First-principles data

Task: estimate the LDA result for Hf3TiO8 in P-42m, No. 111 (lattice fixed to that of Hf3ZrO8) (remark: doubtful).
Answer: harmonic mean of the directional hole effective masses 2.485 m₀

Task: estimate the PBE+U result for SrMn4InO7 in Cmc21, No. 36.
Answer: atomic volume 14.5 Å³/atom

Q: What does PBE give for Ba2SrTi3O9 in Pmm2, No. 25 (+1% strain applied along the [100] axis)?
A: The strain energy per atom is 0.754 meV/atom and the uniaxial normal stress (compression negative) is 1.875 GPa.

Task: estimate the PBEsol result for a 2D slab of La2OSe2.
Answer: calculated E_g (direct) 0.225 eV

Task: estimate the PBE result for Ga4NP3 in P-4m2, No. 115 (shear strain of +4.5% between the [100] and [001] directions).
Answer: lowest zone-center optical phonon frequency (negative if imaginary) 83.47 cm⁻¹

Q: What does HSE06 give for Ga3AlAs4 in Pm (+1.5% shear strain between [001] and [100])?
A: The calculated E_g (direct) is 1.222 eV.
As measured, Ga0.75Al0.25As (alloy, F-43m) has a band gap of 1.81 eV (film, 300 K, direct, reflectivity).

Task: estimate the PBE result for a sheet of Sb4S3Se3 (+1% biaxial strain in its plane).
Answer: calculated E_g (direct) 1.172 eV

Task: estimate the PBE result for Zn2Ta2O7 in C2/m, No. 12.
Answer: calculated E_gap 3.39 eV

Q: What does PBEsol give for NiCo2Si6 in Immm, No. 71?
A: The E_f is -0.57 eV/atom.

Q: What does optB88-vdW give for CoRu2Ni in Cm, No. 8?
A: The D(E) averaged from about 0.2 eV below to about 0.2 eV above E_F is 1.367 states/eV per atom, the average electron speed at the Fermi level is 3.039 10⁵ m/s, the spin polarization near the Fermi level is -18.58 % and the largest atomic spin magnetic moment is 0.996 μB.

Q: What does PBEsol give for TiB in Pnma, No. 62 (shear strain of +4.5% between the [001] and [010] directions)?
A: The D(E) averaged from about 0.2 eV below to about 0.2 eV above E_F is 0.508 states/eV per atom, the strain energy per atom is 13.47 meV/atom and the shear stress τ is 9.198 GPa.

Task: estimate the PBEsol result for BeZnSeTe in P3m1 (+3% biaxial strain in the (0001) plane).
Answer: harmonic mean of the directional hole effective masses 0.293 m₀, strain energy per atom 13.82 meV/atom and half-trace of the in-plane stress tensor (compression negative) 3.333 GPa

Q: What does r2SCAN give for a 2D slab of InBr3?
A: The E_f is -1.15 eV/atom.

Q: What does PBEsol give for TaNbC2 in Imm2 (on the lattice of TaMoC2)?
A: The calculated E_gap is 0.00 eV.

Q: What does SevenNet-l3i5+D3(BJ) (machine-learned potential) give for wurtzite CdTe (-0.8% equibiaxial strain in (0001)) (remark: without LO-TO splitting)?
A: The highest-frequency Γ mode without LO–TO splitting is 146 cm⁻¹.
In experiments on unstrained CdTe (F-43m), the highest zone-centre phonon is 141 cm⁻¹ (Raman scattering).

Task: estimate the r2SCAN+rVV10 result for PbGe3 in P-4m2, No. 115 (lattice fixed to that of SnGe3).
Answer: Hill-averaged shear modulus G_H 33.52 GPa, VRH-averaged elastic modulus E 86.61 GPa, elastic constant C11 118.7 GPa, elastic constant C12 36.50 GPa, elastic constant C13 53.08 GPa and elastic constant C33 102.0 GPa

Task: estimate the rev-vdW-DF2 result for MnHfO2Br2 in Cmm2, No. 35 (remark: doubtful).
Answer: harmonic mean of the directional hole effective masses 1.655 m₀

Task: estimate the PBEsol result for NbZrO4 in P4/mmm, No. 123 (+3.6% strain applied along the [110] axis).
Answer: lattice parameter along the a axis 3.602 Å, unit-cell parameter c 4.932 Å, ρ 6.446 g/cm³, mean NN distance 2.171 Å, minimum distance from O to its nearest neighbors 2.165 Å and longest center-to-vertex distance in the O coordination polyhedron 2.602 Å

Q: What does revTPSS give for LaSi2 in P4132 (on the lattice of SrSi2)?
A: The D(E) averaged from about 0.4 eV below to about 0.4 eV above E_F is 0.711 states/eV per atom.

Q: What does r2SCAN give for Sr2SnZrO6 in P4/mmm?
A: The calculated E_gap is 4.50 eV.

Task: estimate the MACE-MPA-0 (machine-learned potential) result for Cr5Te8 in C2/m, No. 12 (remark: doubtful: it relaxed to a cell whose proportions differ from the given one's by over 8%).
Answer: atomic volume 25.8 Å³/atom

Task: estimate the PBE result for WSiC2 in P63mc, No. 186 (-3% strain applied along the [0001] axis).
Answer: atomic volume 11.6 Å³/atom

Task: estimate the PBE result for Ga2BAs3 in P3m1, No. 156 (remark: without LO-TO splitting).
Answer: highest-frequency Γ mode without LO–TO splitting 607 cm⁻¹

Task: estimate the PBE result for rhombohedral GaLaO3 in R-3c, No. 167 (-1.2% equibiaxial strain in (0001)).
Answer: atomic volume 12.0 Å³/atom
Experiment gives unstrained GaLaO3 (R-3c) a volume of 11.91 Å³/atom (diffraction).